crystal; symmetry; functional; mean atomic volume [Å^3/atom]; experimental value
tetragonal Zn2PbBaF8; No. 82; r2SCAN; 15.8; -
cubic Co2ScSb; No. 225; r2SCAN; 14.8; -
monoclinic TaCoSr2O6; No. 12; r2SCAN+U; 11.7; -
orthorhombic C5H9FN2O3; No. 19; r2SCAN+rVV10; 9.0; volume = 9.29 Å³/atom (143 K, diffraction)